Simulation summary

TiSiC2 (P6_3mc, hexagonal), at p = 5 GPa | r2SCAN | a 3.205 angstrom | lattice parameter c 10.26 angstrom | ρ_calc 3.640 g/cc | mean nearest-neighbour distance 1.901 angstrom | shortest Si nearest-neighbour distance 1.859 angstrom | longest center-to-vertex distance in the Si coordination polyhedron 1.923 angstrom
Pt4Fe (I4/m, tetragonal) | r2SCAN | a 6.155 angstrom | lattice parameter c 3.919 angstrom | ρ_calc 18.71 g/cc | mean nearest-neighbour distance 2.724 angstrom
Pd3RhSc4 (P4/mmm, tetragonal) | r2SCAN | a 3.245 angstrom | lattice parameter c 13.32 angstrom | ρ_calc 7.126 g/cc | mean nearest-neighbour distance 2.829 angstrom
TiSn3S6Te2 (P3m1), -3% uniaxial strain along [11-20] | r²SCAN+D3(BJ) | a 3.690 angstrom | lattice parameter c 24.81 angstrom | ρ_calc 4.933 g/cc | mean nearest-neighbour distance 2.577 angstrom | shortest Te nearest-neighbour distance 2.796 angstrom | longest center-to-vertex distance in the Te coordination polyhedron 2.890 angstrom
BiInY6O2 (Fm-3m, cubic) | r2SCAN | a 9.573 angstrom | ρ_calc 6.733 g/cc | mean nearest-neighbour distance 2.591 angstrom | shortest In nearest-neighbour distance 3.384 angstrom | longest center-to-vertex distance in the In coordination polyhedron 3.384 angstrom
Al5P2As2Sb (Imm2, orthorhombic) | r2SCAN | a 4.028 angstrom | unit cell dimension b 4.029 angstrom | lattice parameter c 28.43 angstrom | ρ_calc 3.372 g/cc | mean nearest-neighbour distance 2.447 angstrom | shortest P nearest-neighbour distance 2.403 angstrom
PdF4 (palladium(IV) fluoride) (Fdd2, orthorhombic), (001) biaxial strain, ε = +1.6% | r2SCAN | a 9.306 angstrom | unit cell dimension b 9.576 angstrom | lattice parameter c 5.667 angstrom | ρ_calc 4.798 g/cc | mean nearest-neighbour distance 1.887 angstrom | shortest Pd nearest-neighbour distance 1.843 angstrom [measured: PdF4 (Fdd2): a = 9.24 Å (296 K, X-ray powder diffraction, on the paper's own axes)]
AlBPSb (P3m1, trigonal) | r2SCAN | a 3.767 angstrom | lattice parameter c 6.356 angstrom | ρ_calc 4.050 g/cc | mean nearest-neighbour distance 2.163 angstrom | shortest B nearest-neighbour distance 1.996 angstrom | longest center-to-vertex distance in the B coordination polyhedron 1.996 angstrom
SrLiP (P-6m2, hexagonal), (11-20) biaxial strain, ε = +1.2% | HSE06 | a 4.306 angstrom | lattice parameter c 4.291 angstrom | ρ_calc 3.050 g/cc | mean nearest-neighbour distance 2.733 angstrom | shortest Sr nearest-neighbour distance 3.263 angstrom | longest center-to-vertex distance in the Sr coordination polyhedron 3.303 angstrom
Sr4SSe3 (P4/mmm, tetragonal) | r2SCAN | a 4.402 angstrom | lattice parameter c 12.44 angstrom | ρ_calc 4.266 g/cc | mean nearest-neighbour distance 3.080 angstrom
AlTa3C2 MAX phase, at p = 16 GPa | r2SCAN | a 3.030 angstrom | lattice parameter c 18.78 angstrom | ρ_calc 13.21 g/cc | mean nearest-neighbour distance 2.261 angstrom | shortest C nearest-neighbour distance 2.156 angstrom | longest center-to-vertex distance in the C coordination polyhedron 2.177 angstrom [measured: AlTa3C2 (P63/mmc) at ambient pressure: a = 3.09, c = 19.135 Å (293 K, diffraction), density 12.2 g/cm³ (theoretical density from lattice parameters)]
SnRh5 (Cmmm, orthorhombic) | r2SCAN | a 3.873 angstrom | unit cell dimension b 11.64 angstrom | lattice parameter c 3.895 angstrom | ρ_calc 11.98 g/cc | mean nearest-neighbour distance 2.694 angstrom | average distance from Sn to its 12 nearest neighbors 2.768 angstrom
delafossite AgInO2 (R-3m), +2.4% uniaxial strain along [1-100] | HSE06 | a 3.349 angstrom | lattice parameter c 18.81 angstrom | ρ_calc 7.053 g/cc | mean nearest-neighbour distance 2.106 angstrom | shortest In nearest-neighbour distance 2.178 angstrom | longest center-to-vertex distance in the In coordination polyhedron 2.211 angstrom [measured: unstrained AgInO2 (3-layer polytype, R-3m): a = 3.276, c = 18.875 Å (powder X-ray diffraction)]
BaLiP (P-6m2, hexagonal) | r2SCAN | a 4.417 angstrom | lattice parameter c 4.514 angstrom | ρ_calc 3.815 g/cc | mean nearest-neighbour distance 2.835 angstrom | average distance from Ba to its 12 nearest neighbors 3.406 angstrom
FeRhCoSi (F-43m) | r2SCAN | a 5.795 angstrom | ρ_calc 8.388 g/cc | mean nearest-neighbour distance 2.509 angstrom | shortest Si nearest-neighbour distance 2.509 angstrom | longest center-to-vertex distance in the Si coordination polyhedron 2.509 angstrom
TlNbO3 (R3m) | HSE06 | a 5.797 angstrom | lattice parameter c 7.167 angstrom | ρ_calc 8.248 g/cc | mean nearest-neighbour distance 2.040 angstrom
Si5C (P3m1, trigonal) | r2SCAN | a 3.598 angstrom | lattice parameter c 8.977 angstrom | ρ_calc 2.516 g/cc | mean nearest-neighbour distance 2.130 angstrom | shortest C nearest-neighbour distance 1.915 angstrom | longest center-to-vertex distance in the C coordination polyhedron 2.152 angstrom
Ga2In2AsSbP2 (Pm, monoclinic), at p = 0.5 GPa | HSE06 | a 6.800 angstrom | unit cell dimension b 4.160 angstrom | lattice parameter c 7.200 angstrom | ρ_calc 5.118 g/cc | mean nearest-neighbour distance 2.460 angstrom | shortest Ga nearest-neighbour distance 2.349 angstrom
chalcopyrite magnesium silicon nitride (I-42d, tetragonal), +3% uniaxial strain parallel to [110] | r2SCAN | a 4.667 angstrom | lattice parameter c 7.796 angstrom | ρ_calc 3.146 g/cc | mean nearest-neighbour distance 1.838 angstrom | shortest Si nearest-neighbour distance 1.750 angstrom | longest center-to-vertex distance in the Si coordination polyhedron 1.755 angstrom [measured: unstrained MgSiN2 (Pna21): density 3.12 g/cm³ (X-ray density, X-ray powder diffraction)]
Ir2MoTa (Cmmm, orthorhombic) | PBEsol | a 5.573 angstrom | unit cell dimension b 7.745 angstrom | lattice parameter c 2.794 angstrom | ρ_calc 18.21 g/cc | mean nearest-neighbour distance 2.765 angstrom
V3Ni (Pm-3n) | r2SCAN | a 4.635 angstrom | ρ_calc 7.053 g/cc | mean nearest-neighbour distance 2.386 angstrom [measured: a = 4.708 Å (A15)]
ZnHfN2 (P3m1), +3% uniaxial strain along [0001] | r2SCAN | a 3.223 angstrom | lattice parameter c 5.438 angstrom | ρ_calc 9.229 g/cc | mean nearest-neighbour distance 2.056 angstrom | shortest Zn nearest-neighbour distance 1.974 angstrom | longest center-to-vertex distance in the Zn coordination polyhedron 2.158 angstrom
Nb2HfO7 (Pa-3, cubic) | r2SCAN | a 9.195 angstrom | ρ_calc 4.069 g/cc | mean nearest-neighbour distance 1.856 angstrom | shortest Hf nearest-neighbour distance 2.069 angstrom | longest center-to-vertex distance in the Hf coordination polyhedron 2.069 angstrom
W3TaTi2 (P3m1, trigonal) | r2SCAN | a 4.504 angstrom | lattice parameter c 5.580 angstrom | ρ_calc 14.03 g/cc | mean nearest-neighbour distance 2.738 angstrom